rev-vdW-DF2 run on tetragonal Ta₂Te in P4/nmm, 2D form, number of layers: 2 finished: WF = 4.01 eV
RPBE run on AlGaP2 in Pmmn, (001) surface, 14.4 Å film finished: WF = 4.74 eV
DFT-PBE run on Ga₃Te₂Se, tellurium-site antimony (site 4 of 4) in a sheet, x_Sb = 25% (remark: doubtful) finished: WF = 4.95 eV
optB86b-vdW run on ZrNiSi2 in Pmn21, (100) surface, 3.8 Å film finished: WF = 4.52 eV
DFT-PBE run on cubic PdTe₂ in Pa3̄, (001)-oriented surface, film 13.3 angstroms in thickness finished: WF = 4.55 eV
DFT-PBE run on FeSb2 in Pnnm, (001) surface, 4.7 Å film (remark: doubtful) finished: WF = 4.09 eV
DFT-r2SCAN run on Ca2N in R-3m, (11-20) surface, 8.9 Å film finished: WF = 2.26 eV; vs experiment: Ca2N (R-3m): work function = 3.5 eV (photoemission)
DFT-PBE run on trigonal TaNbC in P3m1, (112̄0)-oriented surface, film 6.3 angstroms in thickness finished: WF = 3.49 eV
DFT-HSE06 run on RuGe in Pm-3m, (110) surface, 12.9 Å film finished: WF = 5.10 eV
DFT-PBEsol run on orthorhombic HfVO₄ in Cmmm, (010)-oriented surface, film 13.2 angstroms in thickness finished: WF = 5.08 eV
DFT-PBEsol run on TiSnS₂TeSe, 2D form (remark: doubtful) finished: WF = 5.59 eV
DFT-PBE run on BaCu2As2 in I4/mmm, (101) surface, 11.8 Å film finished: WF = 4.37 eV
DFT-r2SCAN run on Au, (001)-oriented surface, film 12.4 angstroms in thickness finished: WF = 5.08 eV; vs experiment: work function = 5.47 eV (fcc, single crystal, (001) face)
DFT-PBEsol run on orthorhombic TiNbO₄ in Cmmm, (100)-oriented surface, film 9.9 angstroms in thickness finished: WF = 4.79 eV
RPBE run on Ni3Al4 in C2/m, (001) surface, 13.5 Å film finished: WF = 4.01 eV
DFT-PBE run on hexagonal TaVN₂ in P6̄m2, (112̄0)-oriented surface, film 4.3 angstroms in thickness finished: WF = 3.94 eV
DFT-PBEsol run on trigonal RuCoNiAl₆ in P3m1, (112̄0)-oriented surface, film 4.0 angstroms in thickness finished: WF = 4.36 eV
DFT-PBEsol run on ZrN, (10-10) film, about 8 Å thick, with As for the outermost N finished: WF = 4.87 eV
AM05 run on PdCrSb₂, slab cut parallel to the (101̄0) plane, around 7 Å in thickness finished: WF = 4.53 eV
DFT-PBE run on orthorhombic PbSiGe₂ in Pmn2₁, (100)-oriented surface, film 6.3 angstroms in thickness finished: WF = 4.13 eV
DFT (LDA) run on TiSSe in P3m1, sheet, 2 layers (remark: doubtful) finished: WF = 5.78 eV
DFT-r2SCAN run on monoclinic MnPd₄Zn in P2₁/m, (010)-oriented surface, film 8.3 angstroms in thickness (remark: not the ground state) finished: WF = 4.52 eV
DFT (LDA) run on RuCuAl4 in I422, (100) surface, 11.9 Å film finished: WF = 4.40 eV
WC run on TaWMo in Amm2, (010) surface, 6.8 Å film finished: WF = 4.49 eV
DFT-PBE run on PtSe2, Sb substituting for Se in a sheet, 12.5% Sb (remark: doubtful) finished: WF = 5.43 eV
optB88-vdW run on orthorhombic Ti₂HfCN₂ in Imm2, (010)-oriented surface, film 6.5 angstroms in thickness finished: WF = 3.28 eV
DFT-r2SCAN run on cubic Co in Fm3̄m, (111)-oriented surface, film 4.1 angstroms in thickness finished: WF = 4.91 eV; vs experiment: Co (fcc, Fm-3m): work function = 5 eV
r²SCAN+SOC run on LaSe, slab cut parallel to the (110) plane, around 8 Å in thickness finished: WF = 2.35 eV
DFT-PBEsol run on rhombohedral GeSb₂Te₄ in R3̄m, (101̄1)-oriented surface, film 3.7 angstroms in thickness finished: WF = 4.89 eV
DFT-PBE run on orthorhombic Pt₂GeSi in Pmc2₁, (010)-oriented surface, film 12.2 angstroms in thickness finished: WF = 4.62 eV
DFT-PBE run on dhcp La, (0001)-oriented surface, film 6.1 angstroms in thickness finished: WF = 3.24 eV; vs experiment: La (P63/mmc): work function = 3.5 eV (photoelectric measurement)
LAK run on InSbTe₃, 2D form (remark: doubtful) finished: WF = 4.95 eV